According to r²SCAN+rVV10, BiAgNa2 [Cmme] has a volume per atom of 27.6 Å³/atom. According to r2SCAN meta-GGA, BiPb3Au3Li [P63mc] has a volume per atom of 25.7 Å³/atom. According to r2SCAN meta-GGA, NaK7Si8 [Pa-3] has a volume per atom of 31.6 Å³/atom. Experiment gives PtZrGe (Pnma) a volume of 16.91 Å³/atom (295 K, diffraction). At the r2SCAN meta-GGA level, PtZrGe [P-62m] shows a volume per atom of 17.2 Å³/atom.